## D03 AlV₃, (110) facet, 4.2 Å thick film
GGA-PBEsol results
workfunction: 4.46 eV

## orthorhombic Ca₂SnO₄ (calcium orthostannate) (space group Pbam)
r²SCAN results
volume: 13.0 A^3/atom
experiment: volume 13.02 Å³/atom (diffraction)

## orthorhombic RuV₁₁ (space group Immm), (001) facet, 6.2 Å thick film
PET-MAD-S 1.6 (machine-learned potential) results
surface formation energy: 2.91 J/m²

## hexagonal Ge₂HfNi₃ (space group P6₃/mmc), neutral Hf-on-Ni antisite defect (14-fold site), 36-atom simulation cell
GGA-PBEsol results
average DOS within approximately ±0.4 eV of the Fermi level: 0.591 states/eV per atom

## CaBe2Ge2-type Pd₂Sb₂Sr, (100) facet, 11.6 Å thick film
HSE results
average DOS within approximately ±0.2 eV of the Fermi level: 0.366 states/eV per atom

## rhombohedral CrCl3 (space group R-3), sheet, 2 layers
vdW-DF-cx results
direction-averaged hole mass m_h (harmonic mean): 2.631 m_e
largest on-site spin moment: 2.955 Bohr magnetons

## Mn₃N₂ (manganese(II) nitride), film, in (101) orientation,, ~11 Å thick, outermost Mn replaced by Co
vdW-DF-C09 results
remark: doubtful
workfunction: 4.85 eV

## tetragonal Cu₄Pd₄Pt (space group I4/mmm), (001) facet, 5.6 Å thick film
EAM (force field) results
surface formation energy: 1.72 J/m²

## tetragonal Rh₄Sc₄Y₅ (space group I4/m), (101) facet, 3.9 Å thick film
GGA-PBEsol results
workfunction: 2.97 eV

## cubic H₆K₂Mn (space group Fm-3m)
SevenNet-0 (machine-learned potential) results
longitudinal sound speed in the polycrystalline material: 3.798 km/s
transverse sound velocity v_t of the polycrystalline aggregate: 1.830 km/s
Debye temperature derived from elastic moduli: 253.6 K

## Ba2Mn2As2O (space group C2/m), neutral H interstitial, 28-atom cell
r²SCAN results
total magnetization of the cell: 1 Bohr magnetons
largest on-site spin moment: 3.819 Bohr magnetons

## monoclinic PdSeTe (space group P2₁/m)
HSE03 results
average DOS within approximately ±0.4 eV of the Fermi level: 0.386 states/eV per atom